Computed values

1. MgRh2Zn8 (C2/m): r²SCAN cell volume per atom 14.7 Å³ per atom
2. Pd2Ag2Al (I4/mmm): r²SCAN cell volume per atom 15.5 Å³ per atom
3. C15H10N2O2S (Cc): r²SCAN+rVV10 cell volume per atom 10.7 Å³ per atom
4. LaIrIn2Bi (P4/mmm): r²SCAN+rVV10 cell volume per atom 28.7 Å³ per atom
5. Na6CaO4 (P63mc): r²SCAN cell volume per atom 14.5 Å³ per atom
6. calcium triphosphide (C2/m): r²SCAN cell volume per atom 20.5 Å³ per atom
7. Sr4CoIr3O12 (P-1): r²SCAN+U cell volume per atom 12.3 Å³ per atom
8. LaInSn2Cl8 (P-1): r²SCAN+rVV10 cell volume per atom 30.9 Å³ per atom
9. Rb2AgBr2Cl2 (Pmm2): r²SCAN+rVV10 cell volume per atom 34.5 Å³ per atom
10. LaTi2Co2 (I4/mmm): r²SCAN cell volume per atom 17.6 Å³ per atom
11. Mg3TiTa3N8 (R-3m): r²SCAN cell volume per atom 10.9 Å³ per atom
12. Ca3NiPt8 (R-3m): r²SCAN cell volume per atom 17.9 Å³ per atom
13. Ti2Ni2Au (P4/mbm): r²SCAN cell volume per atom 13.9 Å³ per atom
14. Sc2Cr4Ge3C3 (C2/c): r²SCAN cell volume per atom 12.8 Å³ per atom
15. La4NiSn3 (Pmm2): r²SCAN cell volume per atom 30.3 Å³ per atom
16. RhPdAl2 (P4/mmm): r²SCAN cell volume per atom 13.7 Å³ per atom
17. Sr2IrNbO6 (Fm-3m): r²SCAN cell volume per atom 12.7 Å³ per atom
18. C17H13NO3 (P-1): r²SCAN+rVV10 cell volume per atom 9.4 Å³ per atom
19. Na2Al2As3 (P21/c): r²SCAN cell volume per atom 22.7 Å³ per atom; vs experiment: volume 22.70 Å³/atom (diffraction)
20. Pd3CuZn (Cmcm): r²SCAN cell volume per atom 13.8 Å³ per atom
21. Cs2Sr2SbP (P4mm): r²SCAN+rVV10 cell volume per atom 42.5 Å³ per atom
22. Rb2GeBr6 (Fm-3m): r²SCAN+rVV10 cell volume per atom 31.1 Å³ per atom
23. C12H8Cl5NO (P-1): r²SCAN+rVV10 cell volume per atom 12.2 Å³ per atom
24. Fr3Al2As3 (P21/m): r²SCAN+rVV10 cell volume per atom 32.8 Å³ per atom
25. Hf3Ti4Sn2 (C2/m): r²SCAN cell volume per atom 19.8 Å³ per atom
26. Hf5Mn4Rh (P4/mmm): r²SCAN cell volume per atom 16.6 Å³ per atom
27. Ba3SrCa4 (I4/mmm): r²SCAN cell volume per atom 53.2 Å³ per atom
28. KTlMn2Br6 (C2/c): r²SCAN+U+rVV10 cell volume per atom 32.9 Å³ per atom
29. Rb2ZnPd3F12 (C2/m): r²SCAN cell volume per atom 16.6 Å³ per atom
30. K2HgBr2F2 (I4/mmm): r²SCAN+rVV10 cell volume per atom 24.3 Å³ per atom
31. BaPd2Bi2 (I4/mmm): r²SCAN+rVV10 cell volume per atom 26.8 Å³ per atom
32. C17H17NO3 (P21/m): r²SCAN+rVV10 cell volume per atom 8.7 Å³ per atom